Calculated properties

When Au1 Ga1 Ti1 in F-43m is calculated with hybrid DFT (HSE06), the calculated smallest valence-to-conduction band gap at the same k-point is 1.370 eV.

We ran hybrid DFT (HSE06) on Cu1 In2 Sb1 Se2 in I-4m2 (at the lattice parameters of CuIn2AsSe2) and found that its calculated smallest valence-to-conduction band gap at the same k-point is 0.431 eV.

When Be1 Ge1 Li2 Se4 in I-4 (at the lattice parameters of Li2BeSiSe4) is calculated with DFT (LDA), the calculated smallest valence-to-conduction band gap at the same k-point is 2.125 eV.

We ran rev-vdW-DF2 on Cu3 Li1 S4 Ti1 in P-43m and found that its calculated smallest valence-to-conduction band gap at the same k-point is 1.904 eV.

When Br2 I4 In1 K2 Sc1 in P-1 is calculated with hybrid DFT (HSE06), the calculated smallest valence-to-conduction band gap at the same k-point is 2.881 eV.

When MgZnO2 in P-4m2 is calculated with B3LYP, the calculated smallest valence-to-conduction band gap at the same k-point is 4.097 eV. When MgZnO2 (alloy, P63mc) is measured, the band gap is 4.5 eV (film).

We ran hybrid DFT (HSE06) on wurtzite BP in P63mc (+3% uniaxial strain along [11-20]) and found that its calculated smallest valence-to-conduction band gap at the same k-point is 3.272 eV. In experiments on BP (F-43m), the smallest direct gap is 4.25 eV (film, photo- and electroreflectance).

When hafnium silicate in I4_1/amd (ε_biax = -1% in the (110) plane) is calculated with r²SCAN0, the calculated smallest valence-to-conduction band gap at the same k-point is 8.912 eV, the strain energy Es is 2.507 meV/atom and the avg. in-plane stress (+ = tension) is -3.796 GPa.

When Al2 P1 Sb1 in R3m is calculated with HISS, the calculated smallest valence-to-conduction band gap at the same k-point is 1.622 eV.

We ran HSE06+D3 on orthorhombic antimony triselenide in Pnma (ε_biax = -3% in the (100) plane) and found that its calculated smallest valence-to-conduction band gap at the same k-point is 1.337 eV, its strain energy Es is 11.31 meV/atom and its avg. in-plane stress (+ = tension) is -2.152 GPa. Measurements on unstrained Sb2Se3 (orthorhombic, Pnma) find a smallest direct gap of 1.17 eV (298 K).

When SrZn2P2 in P-3m1 is calculated with hybrid DFT (HSE06), the calculated smallest valence-to-conduction band gap at the same k-point is 1.812 eV. Experiment gives SrZn2P2 (P-3m1) a smallest direct gap of 1.89 eV (powder, diffuse reflectance).

When S3 Se1 Sn2 in Ima2 (-3% (001) biaxial strain, out-of-plane dimension fixed) is calculated with hybrid DFT (HSE06), the calculated smallest valence-to-conduction band gap at the same k-point is 1.361 eV.